{"compound": "LuNiZn4", "space_group": "F-43m", "method": "rMS-RPBEl", "cell volume per atom [Å3/atom]": 15.3}
{"compound": "Rh3Ni", "space_group": "#194", "method": "r2SCAN", "magnetization M [μB per atom]": 0.75}
{"compound": "MoFeIr2", "space_group": "Pmmm", "system": "on the lattice of CrFeIr2", "method": "PBEsol+DMFT", "long-time d-shell moment in the paramagnet (maximum over sites) [μ_B]": 1.827, "maximum equal-time d-shell moment [μ_B]": 2.376}
{"compound": "In2TeSe", "space_group": "#156", "method": "HSE06+D3", "calculated smallest valence-to-conduction band gap at the same k-point [eV]": 0.929}
{"compound": "TiTaRe2Mo2", "space_group": "#44", "system": "external pressure of 5 GPa", "method": "PET-OMAD-S (machine-learned potential)", "cell volume per atom [Å3/atom]": 15.9}
{"compound": "Fe2AlB2", "space_group": "#65", "method": "PBEsol+DMFT", "long-time d-shell moment in the paramagnet (maximum over sites) [μ_B]": 0.679, "maximum equal-time d-shell moment [μ_B]": 1.767, "quasiparticle mass enhancement 1/Z": 2.166}
{"compound": "SiGe", "space_group": "#187", "system": "biaxially strained by +1.5% in the (10-10) plane", "method": "PBEsol", "remark": "without LO-TO splitting", "top zone-centre optical mode [cm-1]": 445, "measured": "Si0.5Ge0.5 (diamond-type random alloy, Fd-3m): highest zone-centre phonon = 490 cm⁻¹ (film, 300 K, Raman scattering)"}
{"compound": "magnesium orthogermanate", "space_group": "#122", "system": "biaxially strained by +3% in the (001) plane", "method": "HSE06+BSE", "index of refraction at 589 nm (excitons included)": 1.791, "measured": "unstrained Mg2GeO4 (spinel, Fd-3m): refractive index = 1.768 (at 589 nm)"}
{"compound": "Co2Ni2Cu3", "space_group": "#44", "system": "uniaxially strained by -1.5% along [001]", "method": "PBEsol+DMFT", "long-time d-shell moment in the paramagnet (maximum over sites) [μ_B]": 1.292, "maximum equal-time d-shell moment [μ_B]": 1.720, "quasiparticle mass enhancement 1/Z": 3.357}
{"compound": "Sr2PbSb2", "space_group": "#36", "method": "PBEsol", "elastic Debye temperature θD [K]": 153.4}
{"compound": "L10 NiPt", "system": "under biaxial strain of +2.4% in the (100) plane, other dimensions fixed", "method": "HSE06", "calculated energy gap [eV]": 0.00, "measured": "unstrained Pt0.5Ni0.5 (alloy, disordered fcc, Fm-3m): band gap = 0 eV (a metal, no gap)"}
{"compound": "chlorine", "space_group": "#64", "system": "external pressure of 3 GPa", "method": "LDA", "cell volume per atom [Å3/atom]": 19.7, "measured": "Cl (Cmce) at ambient pressure: volume = 28.86 Å³/atom (113 K, diffraction)"}
{"compound": "TiGeO4", "space_group": "#82", "method": "r2SCAN", "cell volume per atom [Å3/atom]": 20.5}
{"compound": "C20H16Br2", "space_group": "#2", "method": "HSE06+D3", "cell parameter a [angstrom]": 4.435, "lattice constant b [angstrom]": 7.494, "lattice constant c [angstrom]": 12.51, "D_calc [g/cm³]": 1.707, "average nearest-neighbor distance [angstrom]": 1.180, "minimum distance from C to its nearest neighbors [angstrom]": 1.082}
{"compound": "C2N2Se3", "space_group": "#62", "method": "r²SCAN+D3(BJ)", "average electron effective mass [m_e]": 0.71}
{"compound": "CsRbSrH4", "space_group": "Cmcm", "method": "r2SCAN", "isotropic aggregate VS [km/s]": 1.884, "elastic Debye temperature θD [K]": 212.0}
{"compound": "cesium orthovanadate", "space_group": "#44", "method": "PET-MAD-S 1.6+D3(BJ) (machine-learned potential)", "Voigt–Reuss–Hill shear modulus [GPa]": 10.35, "Young's modulus E in the Hill approximation [GPa]": 27.48, "Poisson's ratio νH in the Hill approximation": 0.327, "longitudinal sound speed in the polycrystalline material [km/s]": 2.967, "isotropic aggregate VS [km/s]": 1.504, "elastic Debye temperature θD [K]": 175.7}
{"compound": "HfTiPd2Ni2Al2", "space_group": "#31", "system": "biaxially strained by -2% in the (001) plane", "method": "PET-MAD-S 1.6 (machine-learned potential)", "strain-induced change in total energy [meV/atom]": 3.124, "average in-plane stress (σxx + σyy)/2 (tensile > 0) [GPa]": -1.670}
{"compound": "Mo2Co3Si4", "space_group": "#44", "system": "biaxially strained by +2.4% in the (001) plane", "method": "MACE-MPA-0 (machine-learned potential)", "strain-induced change in total energy [meV/atom]": 13.17, "average in-plane stress (σxx + σyy)/2 (tensile > 0) [GPa]": 6.232}
{"compound": "Nb5Mo3", "space_group": "#123", "system": "uniaxially strained by -1.6% along [001]", "method": "PBEsol", "cell volume per atom [Å3/atom]": 16.4}
{"compound": "La4SbP2Te", "space_group": "P2/m", "method": "optB88-vdW", "DOS near EF (about ±0.2 eV) [states/eV per atom]": 0.352}
{"compound": "La4RuAg2", "space_group": "C2/m", "system": "at 6 GPa", "method": "r2SCAN", "cell volume per atom [Å3/atom]": 24.4}
{"compound": "Si5Ge4Sn", "space_group": "#44", "system": "uniaxially strained by -2.4% along [001]", "method": "r2SCAN", "strain-induced change in total energy [meV/atom]": 4.477, "applied uniaxial stress (σ > 0 for tension) [GPa]": -2.559}
{"compound": "Hf3Pt", "space_group": "#223", "method": "SCAN", "calculated energy gap [eV]": 0.00}